Computed values

We ran our DFT code (PBEsol) on GaN: GaN with 2 C and 1 Si added, and 1 Ga and 1 N removed, in charge state +2, structure 86bca1 and found that its total energy change from the initial state is -1.31 eV.
When a (101)-oriented surface of beta-elemental tin (I4₁/amd) is calculated with r2SCAN meta-GGA, the surface energy per unit area is 0.46 J/m². As measured, Sn (I41/amd) has a mean surface energy of 0.685 J/m² (at the melting point).
When wurtzite CoO (P63mc) is calculated with r2SCAN+U, the largest local moment is 2.46 Bohr magnetons, the net magnetization is 0.00 T and the energy gain of the FM state over the most stable alternative spin configuration is -56 meV per magnetic atom. In the lab, CoO (NaCl type, Fm-3m) shows an ordered moment of 3.8 μB (for Co, extrapolated to 0 K).
We ran a learned potential, which relaxed it where DFT didn't on NaLuPd₂ (Fm3̄m) and found that its equilibrium volume predicted by a machine-learned interatomic potential is 18.55 Å³/atom, its E_form (relaxed and evaluated with an ML potential) is -0.524 eV/atom and its ΔE_hull from MLFF-only structural relaxation is 217 meV/atom.
When Cs₄Li₃F₇ (C2/c) is calculated with r2SCAN meta-GGA, the hole polaron level depth (ε_pol − E_VBM) is 4.77 eV and the EST(h⁺) is 1.61 eV.
We ran our DFT code (PBE) on the Ir Σ5(310) grain boundary co-doped with Ca and O and found that its grain boundary formation energy is -1.91 J/m², its grain-boundary segregation energy E_seg is -2.56 eV per solute and its embrittling potency is 1.71 eV per solute.
When La3Si2 (P4/mbm) is calculated with GGA-PBE, the mass density is 5.62 g cm⁻³, the energy above the convex hull of competing phases is 1 meV/atom, the E_coh is 5.00 eV/atom and the electronic density of states at the Fermi level N(EF) is 1.27 per eV per atom. When La3Si2 (P4/mbm) is measured, the density is 5.633 g/cm³ (X-ray).
When WC/HfO₂ (2.6 nm)/SiO₂ (0.5 nm) with 1 Y in the cap plane and 2 C in the oxygen plane is calculated with drift-diffusion with the PBEsol/HSE06 barrier, the gate-source threshold voltage is 0.525 V and the channel charge per unit area is 2.52 10¹²/cm².
When CsPdSb (P4/nmm) is calculated with r2SCAN+rVV10, the formation enthalpy is -0.49 eV/atom.
We ran r2SCAN meta-GGA on Rh2VSn (Fm-3m) and found that its largest local moment is 1.87 Bohr magnetons, its net magnetization is 0.56 T, its magnitude of the spin polarisation of the Fermi-level density of states is 59 % and its energy gain of the FM state over the most stable alternative spin configuration is 72 meV per magnetic atom.
We ran GGA-PBE on MoPt2-type VPt₂ and found that its V/N is 14.7 Å³/atom. When VPt2 (Immm) is measured, the volume is 14.39 Å³/atom (diffraction).
When a (131)-oriented surface of LaNiGe₂ (Cmcm) is calculated with PET-MAD (on structures that it relaxed, not DFT), the dissociative adsorption barrier of gas-phase H₂ (MLIP, on MLIP-relaxed structures) is 0.00 eV and the ΔE‡(H₂* dissociation, MLIP//MLIP) is 0.19 eV.
When RhIrO₃ (P2₁/c) is calculated with r2SCAN meta-GGA, the bulk elastic modulus is 270 GPa.
When KBiF₄ (I4₁/amd) is calculated with r2SCAN meta-GGA, the mass density is 5.53 g cm⁻³, the energy above the convex hull of competing phases is 29 meV/atom and the E_coh is 3.85 eV/atom.
When a (101̄0)-oriented surface of lithium hexafluoroplumbate(IV) (P3̄1m) is calculated with HSE06, with the vacuum from r2SCAN+rVV10, the HSE06 ionization potential is 10.56 eV and the EA (HSE06, most stable surface) is 5.18 eV.
We ran r2SCAN+rVV10 on Hg2CdZnS4 (P-4m2) and found that its magnetic moment is 0.00 μB/atom.
We ran PET-MAD, on a structure that it relaxed and DFT didn't on a (100)-oriented surface of TbCoC₂ (Amm2) and found that its MLIP adsorption energy E_ads of C at the MLIP-relaxed geometry is 2.05 eV, its CH₃ adsorption energy from relaxation with a machine-learned potential is -0.67 eV and its carbon adsorption energy minus CH₃ adsorption energy, relaxed and evaluated with a machine-learning interatomic potential is 2.72 eV.
We ran rev-vdW-DF2 on Be₂ThSe₄ (C222) and found that its calculated band gap Eg is 0.86 eV.
We ran HSE06+D3 on ottemannite Sn2S3 (Pnma) and found that its formation enthalpy is -0.52 eV/atom. Measurements on Sn2S3 (Pnma) find a formation enthalpy of -254 kJ/mol (at 298 K, by Knudsen effusion).
We ran r2SCAN meta-GGA on NiAsP (P2₁/c) and found that its mass density is 6.08 g cm⁻³, its energy above the convex hull of competing phases is 17 meV/atom, its E_coh is 3.98 eV/atom and its electronic density of states at the Fermi level N(EF) is 0.30 per eV per atom.
We ran GGA-PBE on BaTh₃Ir₄ (Pmmn) and found that its formation enthalpy is -0.76 eV/atom.
When a (101̄0)-oriented surface of KAu₅ (P6/mmm) is calculated with GGA-PBE, the work function φ is 3.23 eV.
We ran VASP (PBEsol) on 900 °C-grown MoS₂ + 45% WS₂ alloy (anion share 1, Nb dopant at 10^20.7 atoms/cm³) and found that its log₁₀(p/cm⁻³) is 20.70, its log10 dopant solubility [cm^-3] is 20.76 and its thermodynamic supersaturation is -0.0398 eV.
We ran r2SCAN+rVV10 on Li₃AgRe₄O₈F₁₆ (Pmm2) and found that its mass density is 5.23 g cm⁻³, its energy above the convex hull of competing phases is 24 meV/atom and its E_coh is 4.66 eV/atom.
When Ag₂ZnCl₄ (Fd3̄m) (ion: Ag, by: vacancy, directions: 3) is calculated with r2SCAN+rVV10 (on a learned potential's structures, which DFT didn't relax again where its forces were small, with any size correction from that potential's own relaxations), the migration barrier Em for 3D Ag diffusion by the vacancy mechanism is 0.17 eV.
When CsCo₂P₂ (I4/mmm) is calculated with r2SCAN+rVV10, the V/N is 19.3 Å³/atom.
When KEuO2 (R-3m) is calculated with r2SCAN meta-GGA, the V/N is 16.9 Å³/atom.
We ran r2SCAN+rVV10 on a (213̄0)-oriented surface of InAlO₃ (P6₃/mmc) and found that its surface energy per unit area is 1.65 J/m².
We ran VASP (PBEsol with hybrid band edges) on GaAs grown at 600 °C (anion share 0.25) with Mg at a doping level of 10^16.62 cm⁻³ (remark: an upper limit) and found that its base-10 logarithm of the compensating charge per cubic centimeter is 12.
We ran r2SCAN meta-GGA on Ba₂H₂Te (P3̄m1) and found that its magnetic moment is 0.00 μB/atom.
When BeInF₅ (Pnma) is calculated with r2SCAN+rVV10, the CBM effective mass is 0.65 m_0.
We ran RPBE on the (100) surface of Cu2MnAl Heusler alloy (Fm-3m) and found that its Cl adsorption energy (RPBE) is -1.38 eV, its E_ads of OH (RPBE) is -0.95 eV and its E_ads(Cl) − E_ads(OH) (RPBE) is -0.43 eV.